First-principles data

cubic Laves phase LaPt2; DFT-PBEsol; density ρ 15.08 g/cm^3; average nearest-neighbor distance ⟨dNN⟩ 2.899 Å; lattice parameter a 7.753 Å; mean nearest-neighbour (NN) distance of platinum for a coordination number of 6 2.741 Å; vs measured: a = 7.781 Å (diffraction)